Computed values

r²SCAN gives Sr3Ga4Al2 (space group P-6m2) a modulus of rigidity of 34.0 GPa, a Young modulus of 81.8 GPa, a Poisson's ratio (μ) of 0.20, a theoretical density of 4.15 g/cm^3, a bulk modulus −V(∂P/∂V) of 44.3 GPa and a Ranganathan–Ostoja-Starzewski anisotropy index of 0.26. r²SCAN gives Ni$_{3}$Sn$_{2}$Se$_{2}$ (space group R-3m) a modulus of rigidity of 34.9 GPa, a Young modulus of 90.8 GPa, a Poisson's ratio (μ) of 0.30, a theoretical density of 7.80 g/cm^3, a bulk modulus −V(∂P/∂V) of 75.2 GPa and a Ranganathan–Ostoja-Starzewski anisotropy index of 0.55. r²SCAN predicts that MnAu$_{6}$In (space group C2/m) has a modulus of rigidity of 21.4 GPa, a Young modulus of 61.0 GPa, a Poisson's ratio (μ) of 0.42, a theoretical density of 15.8 g/cm^3, a bulk modulus −V(∂P/∂V) of 129 GPa and a Ranganathan–Ostoja-Starzewski anisotropy index of 0.96. r²SCAN predicts that Rh2TaIn (space group P4/mmm) has a modulus of rigidity of 77.2 GPa, a Young modulus of 205 GPa, a Poisson's ratio (μ) of 0.33, a theoretical density of 12.9 g/cm^3, a bulk modulus −V(∂P/∂V) of 196 GPa and a Ranganathan–Ostoja-Starzewski anisotropy index of 0.22. r²SCAN gives SrCoNiGe$_{2}$ (space group I-4m2) a modulus of rigidity of 50.1 GPa, a Young modulus of 122 GPa, a Poisson's ratio (μ) of 0.21, a theoretical density of 6.51 g/cm^3, a bulk modulus −V(∂P/∂V) of 68.2 GPa and a Ranganathan–Ostoja-Starzewski anisotropy index of 0.79. r²SCAN predicts that La$_{2}$Mg$_{3}$Rh$_{2}$ (space group C2/m) has a modulus of rigidity of 21.2 GPa, a Young modulus of 57.1 GPa, a Poisson's ratio (μ) of 0.35, a theoretical density of 5.76 g/cm^3, a bulk modulus −V(∂P/∂V) of 60.3 GPa and a Ranganathan–Ostoja-Starzewski anisotropy index of 1.8. r²SCAN predicts that Mg$_{2}$Rh$_{3}$Sb$_{2}$ (space group R3m) has a modulus of rigidity of 68.4 GPa, a Young modulus of 175 GPa, a Poisson's ratio (μ) of 0.28, a theoretical density of 8.23 g/cm^3, a bulk modulus −V(∂P/∂V) of 132 GPa and a Ranganathan–Ostoja-Starzewski anisotropy index of 0.02. r²SCAN gives CaCoIr (space group Imma) a modulus of rigidity of 53.5 GPa, a Young modulus of 140 GPa, a Poisson's ratio (μ) of 0.31, a theoretical density of 9.54 g/cm^3, a bulk modulus −V(∂P/∂V) of 120 GPa and a Ranganathan–Ostoja-Starzewski anisotropy index of 0.23. r²SCAN gives CaMg$_{3}$Ga$_{2}$ (space group Immm) a modulus of rigidity of 32.9 GPa, a Young modulus of 79.5 GPa, a Poisson's ratio (μ) of 0.21, a theoretical density of 3.11 g/cm^3, a bulk modulus −V(∂P/∂V) of 45.1 GPa and a Ranganathan–Ostoja-Starzewski anisotropy index of 0.24. r²SCAN+U+rVV10 gives titanium(III) oxide chloride (TiOCl) (space group Pmmn) a modulus of rigidity of 28.3 GPa, a Young modulus of 69.6 GPa, a Poisson's ratio (μ) of 0.23, a theoretical density of 3.21 g/cm^3, a bulk modulus −V(∂P/∂V) of 29.7 GPa and a Ranganathan–Ostoja-Starzewski anisotropy index of 4.3. When TiOCl (Pmmn) is measured, the density is 3.14 g/cm³ (FeOCl type, 293 K, pycnometry) and the bulk modulus is 31 GPa (orthorhombic layered oxyhalide, ambient-pressure phase, 300 K, synchrotron x-ray powder diffraction). r²SCAN gives Mo$_{2}$Mn$_{3}$Fe (space group P6$_{3}$/mmc) a modulus of rigidity of 108 GPa, a Young modulus of 264 GPa, a Poisson's ratio (μ) of 0.23, a theoretical density of 8.86 g/cm^3, a bulk modulus −V(∂P/∂V) of 160 GPa and a Ranganathan–Ostoja-Starzewski anisotropy index of 0.04. r²SCAN+U predicts that InAlVF6 (space group P312) has a modulus of rigidity of 13.8 GPa, a Young modulus of 37.3 GPa, a Poisson's ratio (μ) of 0.35, a theoretical density of 3.59 g/cm^3, a bulk modulus −V(∂P/∂V) of 39.3 GPa and a Ranganathan–Ostoja-Starzewski anisotropy index of 1.0.